Calculated properties

NaLaHf2O6 (Amm2), started as Amm2 by SevenNet-l3i5 (machine-learned potential) => average volume per atom 14.0 Å³ per atom
TiPtSi (F-43m), uniaxial strain ∥ [001]: -0.5% by r²SCAN => computed band gap 1.08 eV
B2 NiAl (Pm-3m) by PBEsol => average volume per atom 11.7 Å³ per atom; vs measured: volume 11.96 Å³/atom (diffraction)
Ti2W3 (Fmmm) by PBE+D3(BJ) => density of states within about 0.2 eV of the Fermi energy 1.106 states/eV per atom